Computed values

Calculations on the MoRu (11-20) surface in P-6m2 (4.1 Å film) with r2SCAN meta-GGA yield a surface energy γ of 2.75 J/m2.
Calculations on a neutral W vacancy (site 2 of 2) in W3MoSi8 in P2/m (24-atom cell, from the pure elements) with PET-OMat-S (machine-learned potential) yield a formation energy of 3.51 eV.
Calculations on Mg2Zn3O5 in R3m with HSE06@PBE yield a calculated maximum bandgap in the neighbourhood of the Fermi energy of 2.933 eV and a calculated electronic gap between occupied and empty levels of 2.933 eV. Experimentally, Zn0.6Mg0.4O (alloy, wurtzite, P63mc) has an optical gap of 4.35 eV (film, 298 K, direct-gap plot, excitonic edge, barrier layer, optical transmittance).
Calculations on the RuCoAl2 (110) surface in P4/mmm (6.2 Å film) with MACE-MPA-0 (machine-learned potential) yield a surface energy γ of 2.12 J/m2.
Calculations on a nanosheet of HgGeBr5Cl with PBE+D3 (remark: doubtful) yield an ionization potential (IP) of 6.81 eV.
Calculations on Hf2ZrS5Se in P3m1 with r²SCAN+D3(BJ) yield a formation energy per atom of -1.83 eV atom⁻¹.
With vdW-DF-C09, we obtain for a nanosheet of Al8Te2Se3S3 in Cm (1 layer) (remark: doubtful) an ionization potential (IP) of 5.15 eV.
With GGA-PBEsol, we obtain for HfSiS in P4/nmm (under -1% of biaxial strain in the (001) plane) a calculated electronic gap between occupied and empty levels of 0.000 eV.
With PBE+D4, we obtain for CdMgZn3O5 in Cm (remark: doubtful: it includes the strain energy of another functional's geometry) a formation energy per atom of -1.66 eV atom⁻¹.
With HSE06@PBE, we obtain for the beta-KBiS2 (11-20) surface (12.3 Å film) a calculated minimum direct band gap of 2.505 eV. In experiments on bulk KBiS2 (alloy, Fm-3m), the band gap is 1.23 eV (diffuse reflectance).
With HSE06 hybrid DFT, we obtain for a sheet of MoSTe a calculated bandgap energy of 1.69 eV.
With GGA-PBE, we obtain for Hf3TiNb2N6 in C2/m a density of states within about 0.4 eV of the Fermi energy of 0.369 states/eV per atom.
Calculations on Si on the B site in B2PN in P-4m2 (12.5% Si) with r2SCAN meta-GGA yield a unit-cell edge length a of 2.996 Å, a lattice parameter c of 4.144 Å, a doped-site bond distance d_avg, averaged over the 4 nearest neighbours of 1.948 Å and a relative variation of the volume per atom of 6.762 %.
Calculations on a nanosheet of GeBiSbSe4 in R3m (2 layers) with DFT-LDA yield a cleavage energy of 0.37 J/m2.
With r²SCAN+rVV10, we obtain for a nanosheet of WSTe in Pm (1 layer) (remark: doubtful) a density of states within about 0.2 eV of the Fermi energy of 0.132 states/eV per atom.
Calculations on the hexagonal-diamond Ge (11-20) surface (6.1 Å film, hydrogen-capped) with r2SCAN meta-GGA yield an EA of 2.84 eV.